Computed values

| Formula | Symmetry | Case | Method | Remark | Calculated VBM–CBM gap [eV] | experiment |
|---|---|---|---|---|---|---|
| CoNi3Si8 | #12 | +0.5% uniaxial strain parallel to [010] | PBEsol | - | 0.00 | - |
| Ni4GeSi3 | #11 | - | PBEsol | - | 0.00 | - |
| In2GaSc3N6 | Cm | on the lattice of In2GaAl3N6 | PBEsol | - | 2.22 | - |
| InAl5PAs5 | Cm | - | HSE06@PBE | - | 1.86 | - |
| Ag5CuSn2 | #6 | (001)-plane biaxial strain: +0.8% | PBEsol | - | 0.00 | - |
| Ga3AlN4 | #156 | - | HSE06@PBE | - | 3.39 | Ga3AlN4 (alloy, P63mc): band gap = 3.95 eV (film, 106 nm, 300 K, spectroscopic ellipsometry) |
| Cs5LiS6 | #38 | - | PBE | - | 1.44 | - |
| Y3Hf3CoHg2 | #38 | under uniaxial strain of -2.4% in the [010] direction, other dimensions fixed | PBEsol | - | 0.00 | - |
| SnHfS4 | - | two-dimensional (2D) nanosheet, with the lattice vectors of SnPtS4 | PBE | - | 0.37 | - |
| anatase HfO2 | I41/amd | +1% biaxial strain in the (001) plane | PBEsol | - | 4.27 | HfO2 (phase not stated): band gap = 6.0 eV (gate oxide) |
| MoSeTe | P3m1 | P3m1 order with 14% unlike pairs | LDA | doubtful: the gap is so narrow that the bands may be crossed or inverted | 0.02 | - |
| W2S3Te | P-3m1 | - | HSE06@PBE | - | 0.69 | - |
| ZrTiO4 | Pmma | - | PBE | - | 2.06 | ZrTiO4 (alloy, Pbcn): band gap = 3.65 eV (diffuse reflectance at room temperature) |
| InGaAl2O6 | #8 | +1.5% uniaxial strain parallel to [001] | HSE06@PBE | - | 4.53 | - |
| RbZn2BO3Cl2 | #155 | - | r2SCAN | - | 4.35 | optical gap = 6.25 eV (UV absorption edge) |
| Pb2HfSnO6 | #123 | - | HSE06@PBE | - | 3.63 | - |
| alpha-NaS | - | -3% uniaxial strain parallel to [1-100] | PBE | - | 0.74 | - |
| CdHgCu4Si2Se8 | #6 | - | HSE06 | - | 1.29 | - |
| Zr2Nb3C2N3 | #107 | (100)-plane biaxial strain: -3% | r2SCAN | - | 0.00 | - |
| AlBN2 | #156 | (0001)-plane biaxial strain: -1.2% | HSE06 | - | 5.35 | - |
| Co2PdNi2 | #166 | (0001)-plane biaxial strain: -1% | PBE | - | 0.00 | - |
| TiSn2S3Se3 | #156 | -2.25% (0001) biaxial strain, out-of-plane dimension fixed | PBE+D3(BJ) | - | 0.00 | - |
| BiCrO3 | #155 | -1% uniaxial strain parallel to [0001] | PBEsol | - | 0.17 | unstrained BiCrO3 (monoclinic distorted perovskite, C2/c): band gap = 1.4 eV (powder, soft X-ray emission and absorption) |
| AuGaO2 | #123 | - | r2SCAN+D3(BJ) | - | 0.00 | - |